Computed values

According to DFT-PBEsol, orthorhombic LaCoO3 (lanthanum cobaltite) [Imma, orthorhombic] (at 3 GPa) has a density of states within about 0.2 eV of the Fermi level of 0.737 states/eV per atom, a spin polarisation near the Fermi level of -60.52 % and a largest spin moment on one atom of 0.935 μB. At the r²SCAN+rVV10 level, monoclinic TeO2 (tellurium dioxide) [C2/c, monoclinic] (+3% shear strain between [100] and [010]) shows a mean electron mass of 0.48 m_e. According to DFT-r2SCAN, BaPbTi2O6 [Pmm2] (on the lattice of BaPbSn2O6) has a hole mass (harmonic mean over directions) of 1.161 m_e. According to HLE17, cubic BaSrAgBi [F-43m, cubic] has an onset of strong absorption (10 per μm) of 0.753 eV, a reflectance at 589 nm of 33.87 %, a refractive index at 589 nm of 3.394, an extinction coefficient at 589 nm of 1.105, a refractive index at 193 nm of 0.898 and an extinction coefficient at 193 nm of 1.462. In the lab, SnS (Pnma) shows a volume of 24.54 Å³/atom (diffraction). According to rev-vdW-DF2, SnS [P21/m] has a volume of 24.3 Å³/atom. At the DFT-PBEsol level, tetragonal Ce2HfN2S2 [I4/mmm, tetragonal] shows a volume of 17.5 Å³/atom. According to DFT-PBEsol, RhCo5Ni4 [P3m1] (-2.25% biaxial strain in the (0001) plane) has a calculated band gap of 0.00 eV. At the DFT-r2SCAN level, rhombohedral SnCd3SeTe3 [R3m, rhombohedral] shows a calculated band gap of 0.68 eV. According to DFT-HSE06, rhombohedral Ga4Al3As7 [R3, rhombohedral] has a lattice constant a of 10.62 Å, a lattice constant c of 9.834 Å, a density of 4.585 g/cm³, a mean distance to the nearest neighbour of 2.457 Å, a shortest distance from Al to its first shell of neighbours of 2.456 Å and a longest distance from Al to its first shell of neighbours of 2.457 Å. At the DFT-HSE06 level, tetragonal Y2SeO6 [I-42m, tetragonal] (-3% biaxial strain in the (110) plane) shows a calculated band gap of 5.45 eV. At the PET-OMat-S (machine-learned potential) level, KRbCd2Ru2Cl12 [C2] shows a shear modulus (Hill average) of 6.40 GPa, a Young's modulus (Hill average) of 16.95 GPa, a Poisson's ratio (Hill average) of 0.324, a longitudinal speed of sound in a polycrystal of 2.871 km/s, a transverse speed of sound in a polycrystal of 1.466 km/s and an elastic Debye temperature of 156.9 K. According to GW (G0W0 from PBE), rhombohedral Ag6AsPO8 [R3, rhombohedral] (-4.5% biaxial strain in the (10-10) plane, other dimensions held) has a calculated smallest direct gap of 1.469 eV. At the DFT (LDA) level, rhombohedral CaIn2CdCl6 [R3, rhombohedral] shows a mean electron mass of 0.85 m_e. As measured, unstrained CdS (F-43m) has a volume of 24.81 Å³/atom (diffraction). According to DFT-HSE06, CdS [R3m] (+1.5% uniaxial strain along [1-100]) has a volume of 25.7 Å³/atom. According to DFT-PBEsol, cubic Li3TaO4 (lithium orthotantalate) [I-43m, cubic] has a Poisson's ratio (Hill average) of 0.239, a longitudinal speed of sound in a polycrystal of 5.624 km/s, a transverse speed of sound in a polycrystal of 3.292 km/s and an elastic Debye temperature of 517.9 K. At the MACE-MPA-0 (machine-learned potential) level, Fe6Al2SnPb3 [Imm2] (at 9 GPa) shows a volume of 16.9 Å³/atom.